Simulation summary

V2W3C2N3 (Pm, No. 6) was studied in LDA, where its unit-cell edge length a equals 4.869 Å, its unit-cell edge length b equals 2.741 Å, its lattice parameter c equals 7.444 Å, its density equals 12.72 g/cm³, its average nearest-neighbour interatomic distance equals 2.111 Å and its angle between the a and c axes of the conventional cell equals 109.0 degrees. Within PET-OMat-S (machine-learned potential), Mn3IrN (Pm-3m, No. 221) is found to have a volume of 11.5 A^3/atom. In experiments on Mn3IrN (Pm-3m), the volume is 11.98 Å³/atom (diffraction). Within PET-OMat-S+D3(BJ) (machine-learned potential), K2PtC2 (P-3m1) (-1% biaxial strain in the (0001) plane) is found to have a strain energy per atom of 0.966 meV atom⁻¹ and a mean in-plane stress σ∥ (positive = tensile) of -0.678 GPa. Within MACE-MPA-0 (machine-learned potential), LaFePtGe2 (I-4m2) is found to have a volume of 18.8 A^3/atom. Rh (Fm-3m) was studied in PW91, where its volume equals 14.2 A^3/atom. Experimentally, Rh (Fm-3m) has a volume of 13.75 Å³/atom (diffraction). Sn2SiC (Cm, No. 8) (lattice parameters set to Ge2SiC values) was studied in r2SCAN+rVV10 (remark: doubtful), where its average DOS within approximately ±0.2 eV of the Fermi level equals 0.290 states/eV per atom. Within r²SCAN, MnFe2Pd3Ni6 (Pmm2, No. 25) (remark: doubtful: it includes the strain energy of another functional's geometry) is found to have a formation enthalpy of -0.16 eV per atom. Si3GeN4SeO (P1, No. 1) (-1.5% isotropic strain within the (100) plane) was studied in PBEsol, where its electron effective mass m* equals 0.64 m0.